formula, space group, system, expt., theory, remark, result
Ru2Ni, P-3m1, -, -, DFT (LDA), -, atomic volume 12.3 A^3/atom
RuRhCo8, P3m1, -, -, MACE-MPA-0 (machine-learned potential), -, compression modulus 209 GPa
2H-GaAs, -, -, GaAs (F-43m): volume = 22.59 Å³/atom (diffraction), GFN1-xTB (tight binding), -, atomic volume 24.1 A^3/atom
Zn5SSe3Te, "Imm2, #44", -, -, PET-OMAD-S (machine-learned potential), -, atomic volume 22.8 A^3/atom
CoCl2, -, sheet, -, PW91, -, theoretical energy band gap 0.21 eV
NiFe, "Cm, #8", -, "NiFe (tetrataenite, P4/mmm): density = 8.275 g/cm³ (calculated from cell)", DFT (PBE), -, lattice parameter along the a axis 8.058 angstrom; unit-cell edge length b 3.545 angstrom; cell parameter along the c axis 7.101 angstrom; crystal density 8.386 g/cc; mean nearest-neighbour (NN) spacing 2.491 angstrom; β (conventional cell) 116.6 deg
CaInNH2, P-6m2, at 2 GPa, -, rev-vdW-DF2, -, atomic volume 18.0 A^3/atom
GaBC, "P-6m2, #187", -, -, rev-vdW-DF2, -, DOS within ~0.2 eV of EF 0.262 states/eV per atom; mean Fermi speed 7.486 10⁵ m/s
CSi3, "R3m, #160", -, -, DFT (PBE), without LO-TO splitting, ω_max(Γ) 704 cm-1
InGaAlP3, Imm2, -, -, PW91, doubtful, electron effective mass m* 0.16 mₑ
B2 MoW, Pm-3m, -, -, DFT (PBE), -, crystal density 14.54 g/cc; mean nearest-neighbour (NN) spacing 2.748 angstrom; lattice parameter along the a axis 3.173 angstrom; mean distance d_avg of the 8 nearest atoms from the Mo site 2.748 angstrom
Al3N2P, P3m1, -, -, DFT (PBE), -, atomic volume 13.5 A^3/atom
Hf3Si3N8, "C2, #5", at 20 GPa, -, DFT (r2SCAN), -, lattice parameter along the a axis 8.940 angstrom; unit-cell edge length b 7.155 angstrom; cell parameter along the c axis 6.499 angstrom; crystal density 8.233 g/cc; mean nearest-neighbour (NN) spacing 1.768 angstrom; shortest N–X distance (X in the first shell) 1.684 angstrom
trigonal Te, "P3_121, #152", +1% biaxial strain in the (10-10) plane, -, SevenNet-0+D3(BJ) (machine-learned potential), doubtful, lowest zone-center optical phonon frequency (negative if imaginary) 38.69 cm-1
CoNi3Si8, "C2/m, #12", +2% biaxial strain in the (100) plane, -, DFT (LDA), -, DOS within ~0.4 eV of EF 0.223 states/eV per atom
Ca2Pd2Ge, "Fdd2, #43", "+1% biaxial strain in the (100) plane, other dimensions held", -, DFT (PBEsol), -, DOS within ~0.2 eV of EF 0.340 states/eV per atom; strain energy Es 1.490 meV per atom; mean biaxial stress (tension positive) 1.346 GPa
HfZr2TiO8, "Pm, #6", +1.5% biaxial strain in the (001) plane, -, DFT (PBE), -, harmonic mean of the directional hole effective masses 2.795 mₑ; strain energy Es 2.624 meV per atom; mean biaxial stress (tension positive) 1.349 GPa
B4NP3, "R3m, #160", -, -, DFT (PBE), doubtful, mean clamped-ion dielectric constant 8.507
SbF3, Fm-3m, -, SbF3 (Ama2): volume = 16.76 Å³/atom (diffraction), DFT (LDA), -, atomic volume 10.7 A^3/atom
TiIrSi2, "P2_1/m, #11", -, -, DFT (PBEsol), -, lattice parameter along the a axis 4.643 angstrom; unit-cell edge length b 3.992 angstrom; cell parameter along the c axis 6.105 angstrom; crystal density 8.816 g/cc; mean nearest-neighbour (NN) spacing 2.426 angstrom; β (conventional cell) 99.48 deg
Mn2Rh2SbPb3, "Pm, #6", -, -, MACE-MPA-0 (machine-learned potential), -, modulus of rigidity (Hill average) 21.98 GPa; Hill-averaged Young's modulus 59.35 GPa; ω_max(Γ) of the simulation cell 210.1 cm-1
YSn3, "Fm-3m, #225", on the lattice of YCd3, -, DFT (r2SCAN), -, theoretical energy band gap 0.00 eV
Ga2Al3P2As3, "R3m, #160", +1% uniaxial strain along [1-100], -, MACE-MPA-0+D3(BJ) (machine-learned potential), -, strain energy Es 0.704 meV per atom; applied uniaxial stress (σ > 0 for tension) 1.045 GPa
Cu, "Fm-3m, #225", -, "C44 = 75.4 GPa (at room temperature, by averaging published measurements, on single crystals)", DFT (r2SCAN), -, elastic stiffness constant C44 91.54 GPa
AlAs, R-3m, -, -, DFT (PBE), -, DOS within ~0.2 eV of EF 0.418 states/eV per atom; mean Fermi speed 7.356 10⁵ m/s
SiSn, "P-3m1, #164", -, -, revTPSS, doubtful: it includes the strain energy of another functional's geometry, enthalpy of formation 0.24 eV per atom
Nb2AsP, Imm2, "+1.6% biaxial strain in the (001) plane, other dimensions held", -, vdW-DF-C09, -, strain energy Es 11.79 meV per atom; mean biaxial stress (tension positive) 6.799 GPa
PbGeO2Te, I4mm, -, -, rev-vdW-DF2, -, theoretical energy band gap 0.00 eV
SnPt2S6, -, 2D form, -, HSE06@PBE, -, VBM depth below vacuum 7.06 eV
chalcopyrite ZnSiAs2, -, "-3% biaxial strain in the (100) plane, other dimensions held", -, DFT (PBEsol), without LO-TO splitting, ω_max(Γ) 422 cm-1
V8CN, "P4/mmm, #123", at 6 GPa, -, DFT (r2SCAN), -, DOS within ~0.2 eV of EF 1.173 states/eV per atom
Cd6S3Se2Te, "Cm, #8", -, -, DFT (LDA), -, atomic volume 26.5 A^3/atom